Simulation summary

Crystal	Space group	System	measured	Method	Remark	Bulk modulus B0 [GPa]
Ta4AlC3 MAX phase	-	-	bulk modulus = 261 GPa (high-pressure X-ray diffraction)	RPBE	-	227
xenotime-type LuPO4	-	-	bulk modulus = 169.3 GPa (Hill average of elastic constants measured by Brillouin scattering)	r²SCANh	-	165
α-Hf	-	-	bulk modulus = 109 GPa (hcp, polycrystal, 298 K)	PET-OMat, Reuss's bound at 300 K, on a structure that the potential relaxed and DFT didn't	-	103
chalcopyrite ZnGeAs2	I-42d	-	-	vdW-DF3-opt2	-	62
ZrGeO4	I41/a	-	bulk modulus = 238 GPa	revPBE	-	189
β-FeB	Pnma	-	bulk modulus = 248 GPa (powder, X-ray diffraction in a diamond anvil cell to 24 GPa)	PBEsol	-	318
delafossite CuCrO2	-	-	bulk modulus = 156 GPa (3-layer polytype, powder, synchrotron XRD in diamond anvil cell)	HSE06+D3	-	180
paraelectric SbSI	-	-	-	HSE06+D3, Reuss's bound, as under hydrostatic pressure	-	24
Li2B4O7	I41cd	-	-	RPBE, Reuss's bound, as under hydrostatic pressure	it relaxed far from the starting structure	38
CeCoIn5	P4/mmm	-	bulk modulus = 72.8 GPa	r2SCAN	-	65
rock-salt EuSe	Fm-3m	-	bulk modulus = 52 GPa (high-pressure compression)	vdW-DF2	-	40
cubic CdSe	F-43m	-	CdSe (P63mc): bulk modulus = 53 GPa	PBE+D3	-	50
bixbyite Lu2O3	-	-	bulk modulus = 139 GPa (293 K)	vdW-DF2	-	140
rock-salt KCl	Fm-3m	-	bulk modulus = 19.7 GPa (4.2 K)	vdW-DF-cx	-	17
B2 TiCo	Pm-3m	-	bulk modulus = 154 GPa	vdW-DF-cx	-	177
LiN3	C2/m	-	bulk modulus = 19.1 GPa (equation of state)	r²SCAN, Reuss's bound at 300 K	-	27
hexagonal close-packed Re	-	-	bulk modulus = 360 GPa (hcp)	r²SCAN+D4	-	398
half-Heusler HfNiSn	F-43m	-	-	PBE+D3	-	136
NaNO2	Imm2	-	bulk modulus = 21.9 GPa (single crystal, diamond-anvil single-crystal XRD)	B3LYP, Reuss's bound, as under hydrostatic pressure	-	25
Bi2Ge3O9	P63/m	-	-	HSE06+D3, on the crystal relaxed again in that	-	53
rock-salt YbS	-	at the r²SCAN equilibrium geometry	bulk modulus = 74 GPa	RPA	-	67
BiCuOSe	P4/nmm	-	bulk modulus = 83 GPa (powder, synchrotron XRD in diamond anvil cell)	MS2	-	88
Cs2CuCl4	Pnma	-	bulk modulus = 15 GPa	LDA	-	19
LiGaO2	Pna21	-	-	r²SCAN0	-	100